Within DFT (PBEsol), cubic BN (pressure: 16 GPa) (remark: without LO-TO splitting) is found to have an ω_max(Γ) of 1099 1/cm. When BN (zinc blende (cubic), F-43m) at ambient pressure is measured, the highest zone-centre phonon is 1056 cm⁻¹ (Raman scattering).
TiCu2Al [P4mm] was studied in EAM (force field) (remark: doubtful: it relaxed to a cell whose proportions differ from the given one's by over 8%; without LO-TO splitting), where its ω_max(Γ) equals 263 1/cm.
rock-salt SrSe [Fm-3m] (+3% equibiaxial strain in (001)) was studied in DFT (PBEsol) (remark: without LO-TO splitting), where its ω_max(Γ) equals 149 1/cm. Experiment gives unstrained SrSe (Fm-3m) a zone-centre TO phonon of 141 cm⁻¹.
Mg2ZnTe3 [I-4m2] was studied in DFT (PBEsol) (remark: without LO-TO splitting), where its ω_max(Γ) equals 293 1/cm.
Within PET-OMAD-S (machine-learned potential), In3P2N [I-4m2] (remark: without LO-TO splitting) is found to have an ω_max(Γ) of 414 1/cm.
Within PET-OMAD-S (machine-learned potential), TaIrCu2 [P4/mmm] (remark: without LO-TO splitting) is found to have an ω_max(Γ) of 223 1/cm.
Within DFT (PBEsol), fluorite CdF2 (-3% uniaxial strain parallel to [001]) (remark: without LO-TO splitting) is found to have an ω_max(Γ) of 342 1/cm. In the lab, unstrained CdF2 (Fm-3m) shows a highest zone-centre phonon of 315 cm⁻¹ (300 K, Raman scattering).
Within DFT (LDA), Al3S2 [R32] (remark: without LO-TO splitting) is found to have an ω_max(Γ) of 347 1/cm.
RhCuAl4 [I422] was studied in DFT (PBEsol) (remark: without LO-TO splitting), where its ω_max(Γ) equals 354 1/cm.
Within DFT (PBEsol), Ni2AgGe [Fm-3m] (remark: without LO-TO splitting) is found to have an ω_max(Γ) of 227 1/cm.
Within PET-OMat-S (machine-learned potential), ordered Zn0.5Hg0.5Se [P3m1] (remark: without LO-TO splitting) is found to have an ω_max(Γ) of 194 1/cm.
Within PET-OMat-S (machine-learned potential), AgCuSb2 [P-3m1] (remark: without LO-TO splitting) is found to have an ω_max(Γ) of 168 1/cm.
In2AlNP2 [Imm2] was studied in SevenNet-l3i5 (machine-learned potential) (remark: without LO-TO splitting), where its ω_max(Γ) equals 442 1/cm.
baddeleyite-type TiO2 [P2_1/c] was studied in DFT (PBEsol) (remark: without LO-TO splitting), where its ω_max(Γ) equals 778 1/cm. As measured, TiO2 (rutile, P42/mnm) has a highest zone-centre phonon of 826 cm⁻¹ (B2g, highest Raman-active mode).
Within DFT (PBEsol), spinel ZnGa2O4 [Fd-3m] (remark: without LO-TO splitting) is found to have an ω_max(Γ) of 685 1/cm. Experimentally, it has a highest zone-centre phonon of 706 cm⁻¹ (powder, Raman).
Within DFT (PBEsol), Ca3BN3 [P4/mmm] (-2.4% biaxial strain in the (001) plane) (remark: without LO-TO splitting) is found to have an ω_max(Γ) of 1715 1/cm.
tetragonal PbTiO3 [P4mm] was studied in DFT (PBEsol) (remark: without LO-TO splitting), where its ω_max(Γ) equals 653 1/cm. When PbTiO3 (P4mm) is measured, the highest zone-centre phonon is 626.8 cm⁻¹ (tetragonal perovskite, ceramic, 300 K, unpolarised Raman).
Within DFT (PBEsol), K2NiF6 [Fm-3m] (remark: without LO-TO splitting) is found to have an ω_max(Γ) of 641 1/cm. As measured, it has a highest zone-centre phonon of 658 cm⁻¹ (nu3 Ni-F stretch).
Within DFT (PBEsol), PtGeO2 [R-3m] (remark: without LO-TO splitting) is found to have an ω_max(Γ) of 523 1/cm.
Within DFT (r2SCAN), HfMoN2 [P-6m2] (in the unit cell of HfNbN2) (remark: without LO-TO splitting) is found to have an ω_max(Γ) of 490 1/cm.
delafossite CuAlO2 [R-3m] was studied in DFT (PBEsol) (remark: without LO-TO splitting), where its ω_max(Γ) equals 753 1/cm. Experiment gives it a highest zone-centre phonon of 767 cm⁻¹ (delafossite, powder, Raman spectroscopy).
TiTaVC2 [R3m] was studied in PET-OMat-S (machine-learned potential) (remark: without LO-TO splitting), where its ω_max(Γ) equals 660 1/cm.
MgZnO2 [P-6m2] (+2% uniaxial strain along [1-100]) was studied in rigid-ion Morse (force field) (remark: without LO-TO splitting), where its ω_max(Γ) equals 633 1/cm.
Within PET-MAD-S 1.6 (machine-learned potential), NaCdSi [P4/nmm] (remark: without LO-TO splitting) is found to have an ω_max(Γ) of 220 1/cm.
ZrRuNb2N4 [P-6m2] was studied in DFT (PBEsol) (remark: without LO-TO splitting), where its ω_max(Γ) equals 648 1/cm.
HfZrGeSi [P4/mmm] was studied in DFT (PBEsol) (remark: without LO-TO splitting), where its ω_max(Γ) equals 349 1/cm.
Within PET-OMAD-S (machine-learned potential), TaNbWC3 [I4mm] (remark: without LO-TO splitting) is found to have an ω_max(Γ) of 664 1/cm.
ScPd2Ga [Fm-3m] was studied in DFT (PBEsol) (remark: without LO-TO splitting), where its ω_max(Γ) equals 238 1/cm.
Within DFT (PBEsol), hcp Zn [P6_3/mmc] (pressure: 8 GPa) (remark: without LO-TO splitting) is found to have an ω_max(Γ) of 183 1/cm. Experiment gives Zn (hcp, P63/mmc) at ambient pressure a highest zone-centre phonon of 4.57 THz, or 152 cm⁻¹ (80 K, Γ3+ mode).
Within DFT (PBEsol), In2PN [P-4m2] (remark: without LO-TO splitting) is found to have an ω_max(Γ) of 432 1/cm.
HfNbB2 [R-3m] (in the unit cell of HfNbC2) was studied in SevenNet-0 (machine-learned potential) (remark: without LO-TO splitting), where its ω_max(Γ) equals 606 1/cm.
Within DFT (PBEsol), GaAl2N3 [I4/mmm] (+3% uniaxial strain parallel to [100]) (remark: without LO-TO splitting) is found to have an ω_max(Γ) of 719 1/cm.